HgAu2SiS2Se2 [C2], on the lattice of Ag2HgSiS2Se2 by r2SCAN meta-GGA => mean nearest-neighbour (NN) spacing 2.288 Å, average of the 4 shortest interatomic distances from the Au site 2.672 Å
ordered Cd0.25Hg0.75Se [R3m], at 0.5 GPa by PET-MAD-S 1.6 (machine-learned potential) => lowest ω_opt(Γ) (< 0 if imaginary) 17.73 cm⁻¹
AuCuGa2Se4 [I-42m] by r2SCAN meta-GGA => highest Γ-point phonon frequency of the simulation cell 252.9 cm⁻¹
MgGa2SiN4 [Pmm2], on the lattice of MgGa2GeN4 by HISS => computed direct band gap 3.713 eV
GaCu2Zr [P63/mmc] by r2SCAN+SOC => formation energy -0.37 eV per atom
NbSi2 [Cmcm] by DFT-LDA => atomic volume 14.6 A^3/atom; vs measured: NbSi2 (P6222): volume 14.60 Å³/atom (diffraction)
NaLaVO4 [P4/nmm], -0.75% uniaxial strain along [001] by HSE06 hybrid DFT (remark: not the ground state) => largest local magnetic moment (spin contribution) 0.769 μB, energy relative to the unstrained structure 0.192 meV per atom, uniaxial stress (tension positive) -0.650 GPa
Nb2LuLaO8 [Cm] by r2SCAN meta-GGA => ⟨ε∞⟩ 4.839, long-wavelength index of refraction (isotropic average) 2.200
PbCs2Br4 [C2/m], -1% biaxial strain in the (010) plane by r2SCAN meta-GGA => cell parameter a 13.87 Å, unit cell dimension b 4.673 Å, c 9.506 Å, ρ 4.705 g cm⁻³, mean nearest-neighbour (NN) spacing 3.212 Å, shortest Pb–neighbor distance in the first coordination shell 3.011 Å
HfSSe [P3m1], at 8 GPa by evGW0@r2SCAN => computed bandgap 0.72 eV
Ni2TiMg [Fm-3m] by SCAN => DOS within ~0.2 eV of EF 0.731 states/eV per atom, Fermi velocity averaged over the Fermi surface 4.210 10⁵ m/s
Al3YSi2O10 [Pnn2] by HSE06 hybrid DFT => computed direct band gap 6.467 eV